First-principles data

- manganese niobium oxide (Mn₄Nb₂O₉) in P3̄c1, #165, at the r2SCAN+D4 geometry: HSE (remark: on the structure from r²SCAN+D4) electronic part of the relative permittivity (ε_el) 4.75
- post-perovskite IrCaO₃: r²SCAN energy of cohesion 5.43 eV/atom
- Be4B in P4/nmm: HSEsol single-crystal elastic constant C33 328 GPa, single-crystal elastic constant C44 184 GPa, single-crystal elastic constant C66 121 GPa
- zinc-blende HgSe in F-43m: r²SCANh volume 29 Å3/atom; vs experiment: volume = 28.07 Å³/atom (diffraction)
- calcium tantalum oxide (Ca₂Ta₂O₇) in C2, #5: r²SCAN+D4 lattice parameter along the a axis 12.694 Å, cell parameter along the b axis 7.363 Å, c lattice constant 42.423 Å, β angle 95.69 °
- LuAg2 in I4/mmm: vdW-DF3-opt2 enthalpy of formation -0.3 eV/atom
- hexagonal WC: SCAN lattice parameter along the a axis 2.898 Å, c lattice constant 2.826 Å; vs experiment: a = 2.9, c = 2.8 Å (hexagonal)
- o-SiP: GGA-PBE (remark: it relaxed far from the starting structure) volume 24 Å3/atom; vs experiment: volume = 20.64 Å³/atom (293 K, diffraction)
- zinc-blende GaAs in F-43m, on the r2SCAN structure: HSE (remark: on the structure from r²SCAN) electronic part of the relative permittivity (ε_el) 10.8; vs experiment: electronic permittivity = 10.9 (used at 9-11 um)
- manganese oxide (Mn₃O₄) in I4₁/amd, #141: PBE+D3 (remark: D3 may have made this false) local spin moment on Mn 3.70 μ_B; vs experiment: ordered moment = 4.34 μB (hausmannite, for Mn, 4.7 K, tetrahedral A site)
- α-Sm: B3LYP (remark: perhaps far from converged in the k-mesh) T_Debye 172 K; vs experiment: Debye temperature = 169 K (low-temperature limit)
- TlCr5Se8 in C2/m: HSE lattice parameter along the a axis 18.980 Å, cell parameter along the b axis 3.667 Å, c lattice constant 9.124 Å, β angle 105.57 °; vs experiment: a = 18.699, b = 3.594, c = 8.942 Å (diffraction, on the paper's own axes)
- SiS2-type BeCl₂: RPBE (remark: it relaxed far from the starting structure) theoretical lowest direct bandgap 6.21 eV
- ZrSnS3 in Pnma: r²SCAN+D3 theoretical energy band gap 1.1 eV; vs experiment: band gap = 1.16 eV (powder, optical measurement)
- B11 AgZr: HSEsol lattice parameter along the a axis 3.450 Å, c lattice constant 6.544 Å; vs experiment: a = 3.468, c = 6.603 Å (diffraction)
- full-Heusler SnTiRu₂: HSEsol lattice parameter along the a axis 6.179 Å